Calculated properties

zinc-blende SiSn by HSE06+D3(BJ) → theoretical VBM–CBM gap 1.1 eV
Bi2S3, 2D sheet by HSE06@PBE → theoretical VBM–CBM gap 1.7 eV
Bi2TeI2, 2D sheet by HSE → theoretical VBM–CBM gap 0.0 eV
MoRu (space group R-3m) by GGA-PBE → theoretical VBM–CBM gap 0.0 eV; vs measured: Mo0.5Ru0.5 (alloy): band gap = 0 eV (a metal, no gap)
cinnabar-type HgSe, (0001)-plane biaxial strain: +1.5% by GW (G0W0@PBE) → theoretical VBM–CBM gap 1.2 eV; vs measured: unstrained HgSe (F-43m): band gap = 0.0 eV (zero-gap material)
GeSiO4 (space group P21), under +2.25% shear between [001] and [010] by r²SCAN → theoretical VBM–CBM gap 4.7 eV
TlInV2O6 (space group R3) by GGA-PBEsol → theoretical VBM–CBM gap 2.0 eV
CaO2 (space group I4/mmm), lattice fixed to that of SrO2 by vdW-DF-cx → theoretical VBM–CBM gap 2.4 eV
NbW3S7Se (space group Pm), (001)-plane biaxial strain: +2% by r²SCAN+rVV10 → theoretical VBM–CBM gap 0.0 eV
Cs3RbLi2In2Br12 (space group R3m), lattice fixed to that of Cs3RbLi2In2Cl12 by r²SCAN → theoretical VBM–CBM gap 2.9 eV
Cu6InSn (space group P4/mmm), (001)-plane biaxial strain: +1% by PW91 → theoretical VBM–CBM gap 0.0 eV
α-Si3N4 (space group P31c) by PBE0@PBE → theoretical VBM–CBM gap 6.8 eV; vs measured: optical gap = 5.6 eV (powder, diffuse reflectance edge)